Mn4FeSiB2 (I4/mcm): theory against experiment

Net moment
- measured: 0.8759 μB (saturation moment per atom, polycrystal, 5 K, SQUID magnetometry)
- calculated, DFT (r2SCAN): 1.396 μB/atom